First-principles data

1. trigonal Co₂AlSi₂ (space group P3̄m1), In substituting for Co, sublattice concentration 1/12: HSE density of states within about 0.4 eV of the Fermi level 0.148 states/eV per atom
2. SrMg5In6, (010) film, about 7 Å thick ({110} on the underlying tetragonal axes), with Ga for the outermost In: MGGAC (remark: doubtful) density of states within about 0.2 eV of the Fermi level 0.514 states/eV per atom
3. orthorhombic Sc₂Al₃N₅ (space group Imm2), P substituting for N (next to 4 Al), sublattice concentration 1/25: r²SCAN substitution energy 2.9 eV
4. AuAgIn4 (space group P4/mmm), (101) surface, 15.1 Å film: LDA work function 4.2 eV
5. tetragonal EuFe₂P₂ (101) (space group I4/mmm), 3.5 Å thick film: PBEsol+U+SOC work function 4.7 eV
6. zircon-type thulium orthovanadate: HSE calculated band gap 4.5 eV [lab value: band gap = 3.7 eV (optical measurement)]
7. orthorhombic Rb₅ClI₄ (010) (space group Immm), 10.8 Å thick film: r²SCAN mean distance to the nearest neighbour 3.551 Å, distance between the film's outermost nuclei 7.438 Å, shortest distance between two atoms 3.378 Å
8. rhombohedral GaAl₃As₄ (space group R3m), -2% biaxial strain in the (0001) plane ({111} of the parent cubic lattice): HSE06@PBE calculated widest gap near the Fermi level 1.843 eV, calculated gap between filled and empty levels 1.843 eV [lab value: unstrained Ga0.25Al0.75As (alloy, F-43m): band gap = 2.0 eV (300 K, indirect, Schottky barrier photoresponse)]
9. orthorhombic Nb₆Mo₅Mn (space group Immm): SevenNet-l3i5 (machine-learned potential) volume 17 Å³/atom
10. ScIrAu2 (space group P4/mmm), neutral Au vacancy, 32-atom cell, from the pure elements: vdW-DF3-opt2 (remark: doubtful: it includes the strain energy of another functional's geometry) formation energy 1.6 eV
11. tetragonal RhAuCu₂ (110) (space group P4/mmm), 5.8 Å thick film: r²SCAN calculated band gap 0.0 eV
12. trigonal Ti₃Pd₄In₂ (space group P3̄m1): GGA-PBEsol lowest optical phonon at the zone centre (negative if imaginary) 61.94 cm⁻¹
13. monoclinic Ba₂CoB₂O₆ (space group C2/m): r2SCAN+rVV10 (remark: not the ground state) largest spin moment on one atom 2.663 μB
14. hexagonal Mo₄AlGeC₂ (space group P6̄m2), Ga substituting for Ge, sublattice concentration 1/4: PBEsol+DMFT largest lasting moment of a d shell in the paramagnet 0.101 μB, largest instantaneous moment of a d shell 1.744 μB
15. Hf₂TiTe₆, neutral Hf vacancy in a sheet, 27-atom host supercell: SOGGA work function 5.2 eV
16. NaBaAgSnSe4 (space group I-4), (100) surface, 11.1 Å film: N12-SX (remark: doubtful: it includes the strain energy of another functional's geometry) surface energy 0.2 J/m2